According to SevenNet-l3i5 (machine-learned potential), AuCu₉In₂ (P3m1) has a lowest zone-center optical phonon frequency (negative if imaginary) of 21.67 cm^-1.

According to DFT-PBEsol, rutile CrO2 (P42/mnm) has a lattice constant a of 4.400 Å, a c of 2.895 Å, a density ρ of 4.978 g/cm^3, an average distance from each atom to its closest neighbor of 1.887 Å, a minimum first-shell distance around Cr of 1.887 Å and a maximum first-shell Cr–neighbour separation r_max of 1.895 Å. In experiments on CrO2 (P42/mnm), a = 4.41 Å and the density is 4.8 g/cm³ (powder).

According to HSE06@PBE, a sheet of CaI₈Pb₃ (in-plane strain: +3%, biaxial) has an EA of 3.74 eV.

According to DFT-PBE, BaSe (Fm3̄m) (cell parameters taken from BaTe) has an average distance from each atom to its closest neighbor of 3.532 Å and an avg. NN distance at the Se site (6 neighbors) of 3.532 Å.

According to DFT-PBE, RhCo (R-3m) (+2% uniaxial strain along [1-100]) has a D(E) averaged from about 0.2 eV below to about 0.2 eV above E_F of 1.489 states/eV per atom, a Fermi velocity averaged over the Fermi surface of 3.603 10⁵ m/s, a spin polarisation near the Fermi level of -21.69 % and a max. atomic spin moment m_s of 1.827 μ_B.

According to DFT-r2SCAN, Ba₂LaO₆Ta (R3̄) (under biaxial strain of +4.5% in the (0001) plane) has a strain energy per atom of 45.26 meV atom⁻¹ and a mean in-plane stress σ_∥ (positive = tensile) of 9.550 GPa.

According to PBE+D3(BJ), Al₂AsP (P4̄m2) (uniaxial [001] strain of +3%, laterally clamped) has a lowest zone-center optical phonon frequency (negative if imaginary) of 120.6 cm^-1 and a ⟨ε_∞⟩ of 8.811.

According to MACE-MPA-0 (machine-learned potential), Ga₃Nb (I4/mmm) (under 5 GPa) has a mean atomic volume of 15.2 A^3/atom. As measured, Ga3Nb (I4/mmm) at ambient pressure has a volume of 15.65 Å³/atom (293 K, diffraction).

According to DFT-PBE, Hf3Si3N8 (R3) (remark: without LO-TO splitting) has a highest phonon wavenumber at q = 0 (without LO–TO splitting) of 897 cm^-1.

At the DFT-PBEsol level, MgO₅Se₂ (C2/c) (uniaxially strained by -2.4% along [001]) shows a maximum first-shell Mg–neighbour separation r_max of 2.130 Å and an average lateral strain of 0.493 %.

According to PET-OMAD-S (machine-learned potential), wurtzite InP (P63mc) has a lowest zone-center optical phonon frequency (negative if imaginary) of 52.67 cm^-1.

At the SevenNet-0+D3(BJ) (machine-learned potential) level, HgS₄Se₂Zn₅ (Cm) shows an incompressibility of 67 GPa.

According to WC, ZrS2 (Fm-3m) has a D(E) averaged from about 0.2 eV below to about 0.2 eV above E_F of 0.193 states/eV per atom, a Fermi velocity averaged over the Fermi surface of 3.225 10⁵ m/s and a total-energy difference E − E_P42/nmc of 56.17 meV atom⁻¹.

According to SCAN, K2NiF4-type MoO₄Sr₂ (cell parameters taken from Sr₂SnO₄) has a magnetic moment per atom of 0.26 μ_B/atom.

According to Stillinger-Weber (force field), a sheet of MoSe2 (-2% biaxial strain in its plane) has a strain energy per atom of 11.19 meV atom⁻¹ and a mean in-plane stress (σ_xx + σ_yy)/2 (negative in compression) of -2.954 N/m.

At the DFT-PBEsol level, Mn₂Zr Laves phase shows a density ρ of 8.073 g/cm^3, an average distance from each atom to its closest neighbor of 2.556 Å, a lattice constant a of 4.858 Å, a c of 8.096 Å and an avg. NN distance at the Zr site (16 neighbors) of 2.897 Å. As measured, it has a = 5.035 Å.

According to rev-vdW-DF2, CdCl2-type Cl₂Mn (remark: not the ground state; doubtful) has a hole effective mass (harmonic mean over directions) of 1.466 m_0.

At the DFT-PBEsol level, Sc3Al2N5 (Immm) (+3% shear strain between [100] and [001]) shows a calculated band gap of 0.46 eV.

At the DFT-PBE level, Ga₈N₅P₃ (P3m1) (under biaxial strain of -1.5% in the (0001) plane) shows a strain energy per atom of 5.201 meV atom⁻¹ and a mean in-plane stress σ_∥ (positive = tensile) of -3.752 GPa.

At the HSEsol level, InN (+3% biaxial strain parallel to (0001), zero out-of-plane strain) (remark: doubtful: the step to a band edge, which was taken from another method's bands, may not hold here) shows a calculated E_g (direct) of 0.375 eV. Experiment gives unstrained InN (wurtzite, P63mc) a band gap of 0.7 eV (298 K, approximate).

At the DFT-PBE level, InYAl2N4 (P3m1) shows a mean atomic volume of 13.8 A^3/atom.

According to DFT-r2SCAN, BaPbTi2O6 (P4/mmm) (at 15 GPa) has a calculated band gap of 2.20 eV.

At the DFT-PBE level, wurtzite MgS (P63mc) (-1.6% biaxial strain in the (0001) plane) shows a mean atomic volume of 22.7 A^3/atom. As measured, unstrained MgS (Fm-3m) has a volume of 17.61 Å³/atom (diffraction).

At the CHGNet 0.3.0 (machine-learned potential) level, cubic BaO₃Zr (+1.5% biaxial strain parallel to (001), zero out-of-plane strain) shows a strain energy per atom of 7.830 meV atom⁻¹ and a mean in-plane stress σ_∥ (positive = tensile) of 5.219 GPa.